Simulation summary

At the DFT-r2SCAN level, WZrO2 [P-6, no. 174] shows a density of states within about 0.4 eV of the Fermi energy of 0.514 states/eV per atom.
According to DFT-PBEsol, Cu6SeS5 [Cm] (-0.8% biaxial strain in the (010) plane) has a density of states within about 0.4 eV of the Fermi energy of 0.353 states/eV per atom and an E(ε) − E(0) of 1.241 meV/atom.
At the DFT (LDA) level, mercury chromium sulfide [Fd-3m, no. 227] (-3% uniaxial strain along [001], other dimensions held) shows a density of states within about 0.4 eV of the Fermi energy of 0.128 states/eV per atom, a spin polarisation in the vicinity of the Fermi level of 26.51 % and a maximum atom-resolved spin moment of 2.937 Bohr magnetons. As measured, HgCr2S4 (Fd-3m) has an ordered moment of 2.7 μB (for Cr, give or take 0.1, at 1.5 K, by neutron diffraction, on a powder).
At the DFT-r2SCAN level, ReMoS2Te2 [Imm2, no. 44] shows a density of states within about 0.4 eV of the Fermi energy of 0.377 states/eV per atom.
According to AM05, Pb5Li2 [P4/mbm, no. 127] (remark: doubtful: the k-mesh, or the interpolation on it, may be too coarse) has a density of states within about 0.4 eV of the Fermi energy of 0.400 states/eV per atom.
At the DFT-r2SCAN level, V7Ta3Ge6 [P-62m, no. 189] shows a density of states within about 0.4 eV of the Fermi energy of 0.616 states/eV per atom.
According to r2SCAN+D3(BJ), W2Nb2SSe7 [P3m1, no. 156] (at 4 GPa) has a density of states within about 0.4 eV of the Fermi energy of 0.359 states/eV per atom.
According to rev-vdW-DF2, SnTiW2S8 [P-6m2, no. 187] has a density of states within about 0.4 eV of the Fermi energy of 0.226 states/eV per atom.
At the DFT-r2SCAN level, Cr3NbTa4C4 [Pm, no. 6] (on the lattice of Ta4NbMo3C4) shows a density of states within about 0.4 eV of the Fermi energy of 0.583 states/eV per atom.
At the DFT-PBE level, Mo3Nb3Al2C4 [P-3m1] (-0.5% uniaxial strain along [11-20]) shows a density of states within about 0.4 eV of the Fermi energy of 0.497 states/eV per atom, an E(ε) − E(0) of 0.355 meV/atom and a stress along the uniaxial loading direction (positive for tension) of -1.650 GPa.
According to WC, W5MoN6 [Pmm2] (+2.25% shear strain between [010] and [001]) has a density of states within about 0.4 eV of the Fermi energy of 0.468 states/eV per atom.
At the DFT-PBE level, Bi8Se3S [P3m1, no. 156] (+1.6% uniaxial strain along [0001]) shows a density of states within about 0.4 eV of the Fermi energy of 0.423 states/eV per atom and a stress along the uniaxial loading direction (positive for tension) of 0.594 GPa.